Task: estimate the DFT-HSE06 result for orthorhombic ZnNi$_{5}$ (Cmmm, No. 65) (+3% uniaxial deformation along [100]).
Answer: calculated band gap 0.00 eV

Task: estimate the DFT-PBEsol result for rhombohedral Mg$_{2}$NiGaO$_{6}$ (R3, No. 146) ((0001)-plane biaxial strain: +0.5%).
Answer: total magnetic moment per atom 0.10 μB/atom

Q: What does DFT (LDA) give for trigonal Ti$_{3}$Al$_{3}$CN$_{5}$ (P3m1, No. 156)?
A: The calculated band gap is 0.00 eV.

Task: estimate the M08-SO result for orthorhombic ordered ZnTe$_{0.75}$S$_{0.25}$ (Amm2, No. 38).
Answer: calculated minimum direct energy gap 3.191 eV

Task: estimate the DFT-PBEsol result for monoclinic ordered K$_{0.4}$Na$_{0.6}$Br (C2/m, No. 12).
Answer: atomic volume 30.3 A^3/atom

Q: What does PET-OMAD-S (machine-learned potential) give for Al$_2$BGaInP$_5$ (Cm)?
A: The bulk modulus B$_{0}$ is 86 GPa.

Task: estimate the DFT-PBEsol result for Mn3Fe4Co (P2/m) (at 20 GPa).
Answer: atomic volume 10.0 A^3/atom

Q: What does N12 give for V3WCo4Ge4 (Pm)?
A: The E$_{form}$ is -0.45 eV/atom.

Task: estimate the DFT (LDA) result for orthorhombic Pb$_{2}$HfS$_{4}$ (Pbam, No. 55).
Answer: average electron effective mass 0.50 m0

Q: What does DFT (LDA) give for orthorhombic Ti$_{3}$Ga (Cmcm, No. 63)?
A: The calculated band gap is 0.00 eV.

Q: What does DFT-PBEsol give for Zr2Fe2Cu (C2/c)?
A: The density of states within about 0.2 eV of the Fermi energy is 1.080 states/eV per atom.

Task: estimate the DFT-PBEsol result for LiCuZnHfS4 (P222) (+2% uniaxial strain along [010]).
Answer: calculated band gap 1.32 eV

Q: What does DFT-PBEsol give for orthorhombic Mn$_{3}$Ir$_{4}$Ga (Pmmm, No. 47) ((001) in-plane biaxial strain of -2.4%, no out-of-plane cell relaxation) (remark: doubtful)?
A: The mean NN distance is 2.551 Å, the minimum first-shell distance around Ga is 2.560 Å and the longest Ga–neighbour distance in the first coordination sphere is 2.738 Å.

In the lab, unstrained BeTe (F-43m) shows a smallest direct gap of 4.1 eV (298 K).
Task: estimate the LDA+SOC result for BeTe (F-43m) (+1.6% biaxial strain in the (111) plane, other dimensions held).
Answer: calculated minimum direct energy gap 3.038 eV

Task: estimate the DFT-PBEsol result for orthorhombic tridymite (SiO2) (C2221).
Answer: longest Si–neighbour distance in the first coordination sphere 1.621 Å

Q: What does SevenNet-0 (machine-learned potential) give for monoclinic KBe$_{4}$As$_{2}$P (C2/m, No. 12)?
A: The bulk modulus B$_{0}$ is 44 GPa.

Q: What does DFT-HSE06 give for trigonal VMo$_{2}$TaSe$_{8}$ (P3m1, No. 156) (+1.5% uniaxial deformation along [11$\bar{2}$0])?
A: The maximum local spin moment is 1.326 Bohr magnetons.

Q: What does r²SCAN+rVV10 give for triclinic C$_{16}$H$_{48}$Ge$_{4}$Ga$_{2}$P$_{2}$ (P$\bar{1}$, No. 2)?
A: The average electron effective mass is 0.50 m0.

Experiment gives PtFe (P4/mmm) a net moment of 1.7 μB/atom.
Q: What does LAK give for L10 PtFe (P4/mmm, No. 123) (remark: not the ground state)?
A: The total magnetic moment per atom is 0.00 μB/atom.

Q: What does DFT-HSE06 give for triclinic CsB$_{3}$S$_{5}$ (P1, No. 1) (-3% uniaxial deformation along [100])?
A: The longest Cs–neighbour distance in the first coordination sphere is 4.551 Å and the ⟨ε$_{⊥}$⟩ is 0.907 %.

Task: estimate the DFT-HSE06 result for tetragonal ordered CaHf$_{0.5}$Ti$_{0.5}$O$_{3}$ (P4/mbm, No. 127).
Answer: atomic volume 12.0 A^3/atom

Q: What does MACE-MPA-0 (machine-learned potential) give for trigonal Cu$_{4}$Ag$_{3}$Sn$_{3}$ (P3m1, No. 156)?
A: The bulk modulus B$_{0}$ is 67 GPa.

Task: estimate the DFT-HSE06 result for trigonal Pb$_{3}$Sn$_{3}$S$_{4}$Se$_{2}$ (P3m1, No. 156) (-3% strain along [11$\bar{2}$0], no Poisson relaxation).
Answer: calculated minimum direct energy gap 0.364 eV, elastic strain energy 7.078 meV/atom and uniaxial stress σ (positive in tension) -2.890 GPa

In the lab, C8H12N4 (P-1) shows a volume of 9.86 Å³/atom (183 K, diffraction).
Task: estimate the HSE06+D3 result for triclinic C$_{8}$H$_{12}$N$_{4}$ (P$\bar{1}$, No. 2).
Answer: atomic volume 9.5 A^3/atom

Task: estimate the DFT-PBEsol result for LiCN (Pmmn).
Answer: Voigt–Reuss–Hill shear modulus 19.46 GPa, VRH Young's modulus 48.81 GPa, isotropic aggregate V$_{P}$ 6.081 km s⁻¹ and elastic Debye temperature θ$_{D}$ 512.5 K

Task: estimate the DFT-PBEsol result for orthorhombic BiAsTe (Pnma, No. 62).
Answer: Voigt–Reuss–Hill shear modulus 23.77 GPa, VRH Young's modulus 58.36 GPa, VRH Poisson's ratio 0.228, isotropic aggregate V$_{P}$ 2.898 km s⁻¹, polycrystalline transverse sound velocity 1.721 km s⁻¹ and elastic Debye temperature θ$_{D}$ 186.0 K

Q: What does PET-OMAD-S (machine-learned potential) give for CaPdIn6 (P4/mmm) (remark: without LO-TO splitting)?
A: The maximum zone-center phonon frequency (no LO-TO splitting) is 186 cm-1.

Q: What does r²SCAN+rVV10 give for orthorhombic ZrCoSi (Pnma, No. 62) ((010)-plane biaxial strain: -1.2%)?
A: The atomic volume is 14.3 A^3/atom.

Experimentally, PdSi (Pnma) has a volume of 14.51 Å³/atom (diffraction).
Q: What does PET-OMat-S (machine-learned potential) give for MnP-type PdSi?
A: The atomic volume is 15.1 A^3/atom.

Task: estimate the PET-OMat-S (machine-learned potential) result for monoclinic Rb$_{2}$SnPbAsBi (Cm, No. 8).
Answer: E$_{form}$ -0.28 eV/atom

When C2H7NS (Cc) is measured, a = 5.187, b = 9.311, c = 8.847 Å (193 K, X-ray diffraction, on the paper's own axes).
Q: What does HSE06+D3 give for monoclinic C$_{2}$H$_{7}$NS (Cc, No. 9) (at p = 1.5 GPa) (remark: doubtful: two programs disagree under rVV10)?
A: The lattice parameter b is 8.762 Å and the c-axis length is 8.739 Å.

Q: What does RPA@r²SCAN give for monoclinic Pd$_{5}$S (C2/m, No. 12) (remark: doubtful: it includes the strain energy of another functional's geometry)?
A: The E$_{form}$ is -0.07 eV/atom.